HSE06 predicts that MgAlInHfO<sub>6</sub> (space group R3, #146) (remark: doubtful) has a hole conductivity effective mass (directional harmonic mean) of 3.424 m₀.
MVS predicts that PF<sub>3</sub> (space group P6<sub>3</sub>, #173) (at 2 GPa) (remark: doubtful) has a hole conductivity effective mass (directional harmonic mean) of 8.922 m₀.
OFR2 predicts that FeSi2 (space group Cmce) (at 2 GPa) has a hole conductivity effective mass (directional harmonic mean) of 0.261 m₀. Experimentally, FeSi2 (Cmce) at ambient pressure has a hole mass of 0.9 m_e (multi-band fit to Udono's measured conductivity).
PBEsol gives Ga<sub>2</sub>Al<sub>5</sub>As<sub>2</sub>Sb<sub>5</sub> (space group R3m, #160) (remark: doubtful: the gap is so narrow that the bands may be inverted) a hole conductivity effective mass (directional harmonic mean) of 0.119 m₀.
PBEsol+D3(BJ) predicts that Ge<sub>2</sub>N<sub>2</sub>O (space group Imm2, #44) (-1% biaxial strain in the (100) plane) has a hole conductivity effective mass (directional harmonic mean) of 1.363 m₀.
r2SCAN gives V2MoO8 (space group Cmm2) (+2% biaxial strain in the (010) plane, other dimensions held) a hole conductivity effective mass (directional harmonic mean) of 2.105 m₀, an E<sub>strained</sub> − E<sub>unstrained</sub> of 6.497 meV per atom and an average in-plane stress (tensile positive) of 4.178 GPa.
rVV10 predicts that C6H16B2Cl4N2 (space group P-1) (+4.5% biaxial strain in the (001) plane) (remark: doubtful) has a hole conductivity effective mass (directional harmonic mean) of 4.601 m₀.
WC predicts that BaF<sub>2</sub> (space group P6<sub>3</sub>/mmc, #194) has a hole conductivity effective mass (directional harmonic mean) of 2.278 m₀ and a 50th-percentile optical transition energy of 12.31 eV.